compound & space group & case & method & remark & result & measured \\
\hline
ReTiS₃Se & - & two-dimensional (2D) nanosheet & DFT-PBE & doubtful & E_vac − EF 5.6 eV & - \\
Pt₂NaS₃ & R3̄m & - & DFT-r2SCAN & - & volume per atom 21 Å³ per atom & - \\
Sc2GaAlO6 & R3 & - & DFT (LDA) & - & ρ_calc 4.651 g cm⁻³; average distance from each atom to its closest neighbor 1.941 angstrom; lattice parameter a 5.066 angstrom; c-axis length 13.62 angstrom; avg. NN distance at the Ga site (6 neighbors) 2.017 angstrom & - \\
In2PAs & R3m & - & rSCAN & - & enthalpy of formation -0.4 eV per atom & - \\
B20 iron monosilicide & - & +0.8% biaxial strain in the (001) plane & DFT-PBEsol & without LO-TO splitting & highest-frequency Γ mode without LO–TO splitting 476 cm^-1 & unstrained FeSi (cubic, P213): highest zone-centre phonon 466 cm⁻¹ (single crystal, 20 K, infrared reflectivity with Kramers-Kronig analysis) \\
VCo2Si & Fm-3m & - & DFT-PBE & - & electronic density of states near the Fermi level (within about 0.2 eV) 0.875 states/eV per atom; average vF 1.958 10⁵ m/s; spin polarization near the Fermi level 56.81 %; largest single-site spin moment (m_max) 1.058 μ_B & - \\
InNbO₄ (indium niobate) & Cmmm & +3.6% biaxial strain in the (010) plane & DFT-PBEsol & - & maximum distance from In to its first-shell neighbors 2.219 angstrom; perpendicular strain ε⊥ along the (010) normal -2.050 % & - \\
InAgCoSb & Pmn2₁ & - & MACE-MPA-0 (machine-learned potential) & - & volume per atom 20 Å³ per atom & - \\
SnTiBa₂O₆ & Pmm2 & +0.8% uniaxial strain along [001] & DFT-PBE & - & CBM effective mass 0.36 m0 & - \\
ZnLi₂OSe & P4/mmm & +2.4% uniaxial strain along [100] & DFT-PBE & - & lowest optical phonon frequency at Γ (imaginary shown as negative) -53.60 cm^-1 & - \\
InBN₂ & P3m1 & - & rSCAN & - & CBM effective mass 0.20 m0 & - \\
NiRuGeSi & Pm & - & DFT-PBE & - & volume per atom 14 Å³ per atom & - \\
GaInAsSb & R3m & +1.2% biaxial strain in the (0001) plane & PBE+D3(BJ) & - & volume per atom 29 Å³ per atom & - \\
PdRu & P4/mmm & - & PET-OMat-S (machine-learned potential) & - & enthalpy of formation 0.3 eV per atom & - \\
Au₂O₃I & R3̄m & - & DFT-PBE & doubtful & electronic density of states near the Fermi level (within about 0.4 eV) 0.748 states/eV per atom & - \\
HfZrN2 & Pmmn & - & DFT-r2SCAN & doubtful & electronic density of states at the Fermi level N(EF) 0.294 states/eV per atom & - \\
TiNb₂Hf₂C₅ & I4mm & at 8 GPa & PET-OMat-S (machine-learned potential) & - & volume per atom 11 Å³ per atom & - \\
PtSnSe₄ & P3̄m1 & on the lattice of SnPtS4 & r²SCAN+rVV10 & - & electronic density of states near the Fermi level (within about 0.2 eV) 0.136 states/eV per atom & - \\
NaLiS2 & P-3m1 & - & DFT-PBE & - & CBM effective mass 0.51 m0 & - \\
delafossite TaAgN₂ & - & +1% biaxial strain in the (0001) plane & mBJ & - & CBM effective mass 0.47 m0 & - \\
Pt₄Ge₃Si₃ & P6̄m2 & +3% uniaxial strain along [11-20] & DFT-PBE & - & c-axis length 12.31 angstrom; ρ_calc 10.32 g cm⁻³; average distance from each atom to its closest neighbor 2.525 angstrom; smallest first-neighbour distance of platinum 2.473 angstrom; maximum distance from Pt to its first-shell neighbors 2.783 angstrom; average transverse strain -1.196 % & - \\
GaSc₃YN₅ & Cm & - & DFT (LDA) & doubtful: it includes the strain energy of another functional's geometry & enthalpy of formation -2.1 eV per atom & - \\
TiTaW6 & Pmmm & - & EAM (force field) & without LO-TO splitting & highest-frequency Γ mode without LO–TO splitting 283 cm^-1 & - \\
CuLi₂NaS₂ & P6̄m2 & - & SevenNet-0 (machine-learned potential) & - & enthalpy of formation -0.7 eV per atom & - \\